First-principles data

In4Ga4As4BiSb3 (R3m) | DFT (PBEsol) | energy relative to the composition-weighted average of InGaAsBi and InGaAsSb in their R3m forms: 1.237 meV per atom | highest zone-center phonon frequency of the computed cell: 239.9 cm-1
Ni3In2Sb2 (Cm), Co substituting for Ni (next to 3 In, 2 Ni and 3 Sb), 16.7% Co | optB86b-vdW | near-Fermi-level density of states (DOS, window half-width ≈ 0.4 eV): 0.554 states/eV per atom
CdHgAsI (R3m), I_Hg^0, 28-atom supercell, elemental reference states | DFT (PBE) | E_form: -0.24 eV
Mn2IrGe (F-43m), (110) surface, 4.1 Å film | DFT (r2SCAN) (remark: doubtful: it includes the strain energy of another functional's geometry) | surface energy γ: 0.75 J/m²
CuAu-type In0.5Ga0.5As, Si_Ga, 1 in every 8 substituted | DFT-LDA | calculated ε(lowest unoccupied) − ε(highest occupied): 0.000 eV
MnNbC2 (P6_3/mmc) | DFT (PBEsol) | cell length a: 2.819 angstrom | cell length c: 11.00 angstrom | density: 7.540 g cm⁻³ | mean NN distance: 2.071 angstrom | shortest interatomic distance d_min: 2.005 angstrom
TaW2Mo (Cmm2), (0 1 0) slab, 11.3-Å-thick slab | DFT (r2SCAN) (remark: doubtful: it includes the strain energy of another functional's geometry) | surface energy γ: 3.12 J/m²
Cd2MgS3 (P3m1), (11-20) slab, 8.2-Å-thick slab | HSE06@PBE | calculated band-gap energy: 3.10 eV
zinc-blende aluminum arsenide (F-43m), (1 1 0) slab, 12.2-Å-thick slab | DFT (r2SCAN) (remark: doubtful: it includes the strain energy of another functional's geometry) | surface energy γ: 0.86 J/m²
TiSn3S7Se (Cm) | DFT-LDA | calculated smallest valence-to-conduction band gap at the same k-point: 0.344 eV
B1 tantalum carbide, (0 0 1) slab, 8.9-Å-thick slab | MS2 (remark: doubtful: it includes the strain energy of another functional's geometry) | surface energy γ: 1.78 J/m²; vs observed: TaC (phase not stated): mean surface energy = 1.29 J/m² (1373 K)
L10 CoPt (P4/mmm) | DFT (PBE) | total magnetic moment per atom: 1.12 μB/atom; vs observed: net moment = 1.2 μB/atom
MgMn6SnGe5 (P-6m2) | r²SCAN+rVV10 (remark: doubtful: it includes the strain energy of another functional's geometry) | formation energy from the elements: -0.13 eV per atom
antifluorite Na2S (Fm-3m), (110) surface, 13.9 Å film | DFT (PBEsol) | calculated smallest valence-to-conduction band gap at the same k-point: 2.295 eV
ordered Mg0.2Hg0.2Zn0.6S (R3m) | PET-OMAD-S (machine-learned potential) | bulk modulus: 66 GPa
HfVN2 (P-6m2), (11-20) slab, 7.3-Å-thick slab | DFT (PBEsol) | mean NN distance: 2.024 angstrom | z_max − z_min of the slab's atomic positions: 6.020 angstrom | shortest interatomic distance d_min: 1.900 angstrom